Calculated properties

crystal  space group  case  theory  E_f [eV atom⁻¹]  lab value
monoclinic Mg35Mn4GeO40  Cm, no. 8  -  r²SCAN+U  -2.86  -
Na3Bi2O6  P2/c  -  DFT (r2SCAN)  -1.38  -
orthorhombic Y9Pt6Ga27H  Imm2, no. 44  no spin  DFT (r2SCAN)  -0.72  -
monoclinic RuSi2  C2/m, no. 12  -  DFT (r2SCAN)  -0.49  RuSi2 (phase not stated): formation enthalpy = -16 kcal/mol (298 K)
orthorhombic BeSi3O7  Aem2, no. 39  -  hybrid DFT (HSE06)  -2.89  -
triclinic Cs2MgS3  P-1, no. 2  -  r²SCAN+rVV10  -1.31  -
monoclinic CsAgHfTeS2  P2_1/m, no. 11  -  DFT (r2SCAN)  -1.29  -
Lu2SiO4(SO4)  I-4m2  -  DFT (r2SCAN)  -2.96  -
orthorhombic Ti2W5N8  Cmmm, no. 65  -  DFT (LDA)  -0.78  -
orthorhombic Mg2SeS  Pnma, no. 62  -  SCAN  -1.50  -
monoclinic InGa3O6  Cm, no. 8  -  DFT (r2SCAN)  -1.99  -
monoclinic Mg6RhSn10SbO30  Cm, no. 8  -  hybrid DFT (HSE06)  -1.86  -
CsNi2Ge2  I4/mmm  -  DFT (r2SCAN)  -0.16  -
tetragonal SmOCl  P4/nmm, no. 129  -  DFT (r2SCAN)  -3.43  formation enthalpy = -994.9 kJ/mol (powder, average of published experimental values)
monoclinic Mg2Sn3Se8  P2/c, no. 13  -  r²SCAN+rVV10  -0.71  -
RhZnSb  R-3m  -  r²SCAN+rVV10  -0.40  -